First-principles data

Crystal & Space group & Case & Functional & Result & expt. \\
\hline
TiNb3B4 & Pmm2 & S substituting for B (site 4 of 4), 1 in 16 & HSE06 & mean density of states in a window of roughly ±0.4 eV centred on EF 0.190 states/eV per atom & - \\
CuIrSc₂ & Fm3̄m, #225 & Vac_Sc×, 32-atom supercell, elemental reference states & PET-OMat-S (machine-learned potential) & energy of formation 2.93 eV & - \\
Co₃Fe₄Pd & I4₁/amd, #141 & - & PBEsol & formation enthalpy 0.05 eV atom⁻¹ & - \\
IrNb₃ & Pm3̄n, #223 & Sb_Ir, 1/8 substitution & HSE06 & substitutional energy 1.47 eV & - \\
TiNi2Sn & Fm-3m & (110) surface, 6.4 Å film & WC & theoretical E_gap 0.00 eV & bulk TiNi2Sn (Heusler, Fm-3m): band gap 0 eV (a metal, no gap) \\
GeS₄Se₄SiSn₂ & P1, #1 & - & HSE06+D3 & mixing enthalpy with respect to Cm SnGeS₂Se₂ and Cm SnSiS₂Se₂ 0.048 meV atom⁻¹ & - \\
orthorhombic B₂Ru & - & - & HSE06 & theoretical E_gap 0.00 eV & band gap 0 eV (a metal, no gap) \\
Ba₃O₄Pd & I4/mmm, #139 & - & PBEsol+DMFT & maximum long-time d-shell magnetic moment in the paramagnetic phase 0.018 μ_B; highest instantaneous on-site magnetic moment of the d electrons 0.855 μ_B & - \\